Fe1 Ni1 Zr4 (P4/mmm) / EAM (force field) / elastic constant C44: 75.10 GPa / Poisson's ratio (Hill average): 0.336 / longitudinal speed of sound in a polycrystal: 4.929 km/s / transverse speed of sound in a polycrystal: 2.449 km/s / elastic Debye temperature: 312.2 K; vs measured: Zr2Ni0.5Fe0.5 (alloy, I4/mcm): Debye temperature = 232 K (calorimetric, T^3 term of low-temperature heat capacity in 9 T)
zinc-blende GaN (F-43m), applied [110]–[001] shear of +4.5% / PET-MAD-S 1.6 (machine-learned potential) / energy relative to the unstrained cell: 11.52 meV/atom / shear stress: 7.206 GPa